First-principles data

| Crystal | Symmetry | Case | Theory | Remark | Atomic volume [Å3/atom] | expt. |
|---|---|---|---|---|---|---|
| MoNbS<sub>8</sub>Ti<sub>2</sub> | Pmm2 | -1% uniaxial strain along [100] | rev-vdW-DF2 | - | 18.6 | - |
| Bi<sub>2</sub>Cs<sub>2</sub>Lu<sub>2</sub>S | I4/mmm | - | r2SCAN meta-GGA | - | 38.0 | - |
| Al<sub>5</sub>Cu<sub>4</sub>Pt | P4/mmm | - | GGA-PBEsol | - | 13.3 | - |
| Cu<sub>4</sub>P<sub>5</sub>U<sub>2</sub> | I4/mmm | - | PET-OMat-S (machine-learned potential) | - | 15.7 | - |
| Ba<sub>2</sub>GeMg<sub>2</sub>Si | Pmc2<sub>1</sub> | - | r2SCAN meta-GGA | - | 28.1 | - |
| Al<sub>2</sub>BaO<sub>6</sub>Ti | R-3 | R-3 order with 33% unlike pairs | MACE-MPA-0 (machine-learned potential) | - | 14.5 | - |
| C<sub>4</sub>H<sub>6</sub>N<sub>4</sub>O<sub>3</sub>Se<sub>2</sub> | P-1 | - | r2SCAN+D3(BJ) | - | 11.1 | - |
| AgI<sub>4</sub>Li<sub>2</sub>Na | Aem2 | - | GGA-PBEsol | - | 34.8 | - |
| Pb<sub>4</sub>S<sub>7</sub>Sn<sub>3</sub> | Imm2 | -3% uniaxial strain along [100] | PET-OMat-S (machine-learned potential) | - | 25.9 | - |
| CoCu<sub>3</sub>Ni | Fmm2 | Fmm2 order | EAM (force field) | - | 11.5 | - |
| AlFeNiTi | F-43m | - | r2SCAN meta-GGA | doubtful | 12.4 | - |
| Mg2Sc2O5 | P63/mmc | - | SevenNet-l3i5 (machine-learned potential) | - | 12.5 | - |
| Bi<sub>2</sub>S<sub>3</sub> | R-3c | - | MACE-MPA-0 (machine-learned potential) | - | 28.4 | Bi2S3 (Pnma): volume = 25.11 Å³/atom (diffraction) |
| Co<sub>4</sub>MoRhRuTa | Amm2 | -3% uniaxial strain along [100] | HSE06 hybrid DFT | - | 12.1 | - |
| Ga<sub>2</sub>PtSiSr | I4mm | at 5 GPa | GGA-PBEsol | - | 18.4 | - |
| AlAu<sub>3</sub>O<sub>6</sub> | C2/m | - | r2SCAN meta-GGA | - | 12.2 | - |
| C<sub>10</sub>H<sub>6</sub>Br<sub>2</sub>AgCl<sub>4</sub>N<sub>2</sub> | P-1 | at 1 GPa | HSE06+D3(BJ) | doubtful: the cell isn't fully relaxed | 14.2 | - |
| Ag<sub>8</sub>Au | I4/mmm | - | PET-MAD-S 1.6 (machine-learned potential) | - | 17.5 | - |
| CaIrO3 | P6322 | +1.5% biaxial strain in the (0001) plane | OFR2 | - | 13.7 | unstrained CaIrO3 (Cmcm): volume = 11.34 Å³/atom (298 K, diffraction) |
| Br<sub>2</sub>Pt | Pa-3 | - | PET-OMat-S (machine-learned potential) | - | 23.2 | - |
| GeO<sub>4</sub>Ti | Cmmm | - | r2SCAN meta-GGA | - | 9.9 | - |
| CuSc<sub>2</sub>V<sub>3</sub> | R-3m | - | PET-OMat-S (machine-learned potential) | - | 16.3 | - |
| MnNi<sub>5</sub>Zn<sub>6</sub> | Immm | - | r2SCAN meta-GGA | - | 12.0 | - |
| Cu<sub>2</sub>MgSnTe<sub>4</sub> | Amm2 | - | SevenNet-l3i5 (machine-learned potential) | - | 31.1 | - |